First-principles data

We ran PBEsol on Sc2IrCu [Fm-3m] (remark: without LO-TO splitting) and found that its top optical phonon is 268 cm-1.
We ran r2SCAN on CaIrO3-type MgSiO3 (+2.25% shear strain between [010] and [100]) (remark: without LO-TO splitting) and found that its top optical phonon is 829 cm-1. Measurements on unstrained MgSiO3 (R-3) find a highest zone-centre phonon of 802 cm⁻¹ (powder, 293 K, Raman spectroscopy).
We ran HSE06+D3(BJ) on Hf2SnSSe5 [P3m1] (+0.8% uniaxial strain along [11-20]) (remark: without LO-TO splitting) and found that its top optical phonon is 312 cm-1.
When 4H-Ag (-2.4% uniaxial strain along [11-20]) is calculated with HSE06 (remark: without LO-TO splitting), the top optical phonon is 151 cm-1.